Computed values

M'-yttrium orthotantalate, +1.5% shear strain between [010] and [100] / DFT-r2SCAN / lowest optical phonon at the zone centre (negative if imaginary): 119.3 cm⁻¹
ordered Zr0.5Ti0.5O2 (I41md, no. 109) / TPSSh / calculated smallest direct gap: 3.538 eV [measured: Zr0.5Ti0.5O2 (alloy, Pbcn): band gap = 3.65 eV (diffuse reflectance at room temperature)]